Calculated properties

Ga2 Se2 Te2 Zn1 [C2] / r2SCAN+rVV10 / volume: 27.0 Å³ per atom
Ca2 Ge1 Zn3 [Fmmm] / r2SCAN / plasma frequency: 3.25 eV / rms Fermi velocity: 4.46 ×10⁵ m/s / resistivity times mean free path: 22.7 ×10⁻¹⁶ Ω m² / lowest plasma frequency: 2.94 eV / highest plasma frequency: 3.44 eV / resistivity times mean free path along best axis: 19.0 ×10⁻¹⁶ Ω m²
Ag1 Cl7 Cs1 Pb2 [I4̄m2] / r2SCAN+rVV10 / electrons per atom (filled shells, Cs 5p): 6.0 / band centre from the Fermi level (filled shells, Cs 5p): -7.03 eV / electrons per atom (filled shells, Ag 4d): 9.8 / band centre from the Fermi level (filled shells, Ag 4d): -2.32 eV / electrons per atom (filled shells, Pb 6s): 1.8 / band centre from the Fermi level (filled shells, Pb 6s): -6.40 eV
Ge2 Ni2 Y3 [Immm] / r2SCAN / electrons per atom (filled shells, Y 4d): 2.0 / band centre from the Fermi level (filled shells, Y 4d): -2.10 eV / electrons per atom (filled shells, Ni 3d): 8.9 / band centre from the Fermi level (filled shells, Ni 3d): -1.88 eV / electrons per atom (filled shells, Ge 4s): 1.4 / band centre from the Fermi level (filled shells, Ge 4s): -8.73 eV
Rb5 Te5 U1 [C2/m] / r2SCAN+rVV10 / mean electron mass: 2.40 electron masses
Al4 La1 Mg8 [I4/mmm] / r2SCAN / states at the Fermi level per eV per atom of its element (La 5d): 0.81 / states at the Fermi level per eV per atom of its element (La 4f): 0.15 / states at the Fermi level per eV per atom of its element (Al 3p): 0.40
K2PbF6 [P-3m1] / r2SCAN / energy above hull: 0.0 meV/atom / cohesive energy: 3.71 eV/atom / density: 4.63 g/cm³ / formation energy with spin-orbit coupling: -2.589 eV/atom
Ta2Fe3Sn [P63/mmc] / r2SCAN / states at the Fermi level: 0.71 per eV per atom
ZrCo4Al [F-43m] / r2SCAN / site moments (Zr): -0.34 μB / site moments (Co): 1.59 μB
As2 Ni1 Pd2 [Ibam] / r2SCAN / interband ε2 (0.5 eV): 44 / interband ε2 (0.75 eV): 42 / interband ε2 (1 eV): 37 / interband ε2 (1.25 eV): 35 / interband ε2 (1.5 eV): 31 / interband ε2 (2 eV): 23
manganese monogermanide [P6/mmm] / r2SCAN / bulk modulus: 128 GPa [expt.: MnGe (cubic B20, P213): bulk modulus = 106 GPa (powder, neutron diffraction under pressure)]
Ca1 Ge2 Ir1 Y1 [C2/m] / r2SCAN / resistivity times mean free path along worst axis: 101 ×10⁻¹⁶ Ω m²